DFT results

1. monoclinic KBC7 (Pm): r2SCAN cell volume per atom 13.1 Å3/atom
2. tetragonal Pt5Hg3 (P4/mmm): r2SCAN cell volume per atom 17.0 Å3/atom
3. trigonal MgGe2SeCl4 (P3m1): r2SCAN cell volume per atom 26.3 Å3/atom
4. trigonal Au2Zr5N4 (P-3m1): r2SCAN cell volume per atom 14.3 Å3/atom
5. orthorhombic KSnCl3 (Pna2_1): r2SCAN+rVV10 cell volume per atom 30.7 Å3/atom
6. triclinic PbCdZn4BeIn8Se20 (P1): r2SCAN+rVV10 cell volume per atom 26.6 Å3/atom
7. tetragonal La3ScMo8Al16 (I4/mmm): r2SCAN cell volume per atom 17.7 Å3/atom
8. monoclinic ordered In0.5Ga1.5O3 (Cm): r2SCAN cell volume per atom 11.4 Å3/atom
9. cubic La3Sc2Al3O12 (Ia-3d): HSE06 cell volume per atom 12.8 Å3/atom
10. hexagonal TlMoS2 (P6_3/mmc): r2SCAN+rVV10 cell volume per atom 20.1 Å3/atom
11. rhombohedral Sn3(BO3)4 (R-3): r2SCAN+rVV10 cell volume per atom 10.6 Å3/atom
12. cubic NaAc3GeTe3 (I4_132): r2SCAN+rVV10 cell volume per atom 36.3 Å3/atom
13. Cd4Te3S (R3m): r2SCAN+rVV10 cell volume per atom 32.0 Å3/atom
14. tetragonal AgZn2AlTe4 (I-42m): r2SCAN+rVV10 cell volume per atom 29.2 Å3/atom
15. tetragonal PrNiBi2 (P4/nmm): r2SCAN cell volume per atom 25.7 Å3/atom
16. orthorhombic ordered TiGe0.5Si1.5 (Amm2): r2SCAN cell volume per atom 14.7 Å3/atom
17. tetragonal SnS (I-4): r2SCAN+rVV10 cell volume per atom 27.9 Å3/atom [experimental value: SnS (Pnma): volume 24.54 Å³/atom (diffraction)]
18. CuInZrSe2S (P-3m1): r2SCAN+rVV10 cell volume per atom 22.4 Å3/atom
19. In3Nb2O4 (P-3m1): r2SCAN+rVV10 cell volume per atom 14.7 Å3/atom
20. SnSO4 (Pnma): HSE06 cell volume per atom 16.4 Å3/atom [experimental value: volume 13.87 Å³/atom (diffraction)]
21. monoclinic Na4RuIr3Ge4 (Pm): r2SCAN cell volume per atom 17.4 Å3/atom
22. monoclinic LaHfO3F (Pc): r2SCAN cell volume per atom 14.4 Å3/atom
23. monoclinic Hf5Pt2Cu3In3Sn2 (Cm): r2SCAN cell volume per atom 20.3 Å3/atom
24. trigonal LiMgPtGa (P-3m1): r2SCAN+rVV10 cell volume per atom 16.4 Å3/atom
25. tetragonal Sc2TaPd9 (P4/mmm): r2SCAN cell volume per atom 15.5 Å3/atom
26. cubic VNiSb (F-43m): r2SCAN cell volume per atom 16.8 Å3/atom
27. orthorhombic Fe5Co4Ge (Cmmm): r2SCAN cell volume per atom 11.6 Å3/atom
28. triclinic PbLa7Cu16O32 (P1): r2SCAN+U cell volume per atom 11.9 Å3/atom
29. tetragonal La2ZnO4 (I4/mmm): r2SCAN+rVV10 cell volume per atom 13.7 Å3/atom
30. tetragonal KSc3Zr2Os2Ir2Au2 (P4/mmm): PBEsol cell volume per atom 18.6 Å3/atom
31. orthorhombic Ti3IrO (Pnma): r2SCAN cell volume per atom 13.5 Å3/atom
32. rhombohedral Li16V3S11 (R-3m): r2SCAN+rVV10 cell volume per atom 15.0 Å3/atom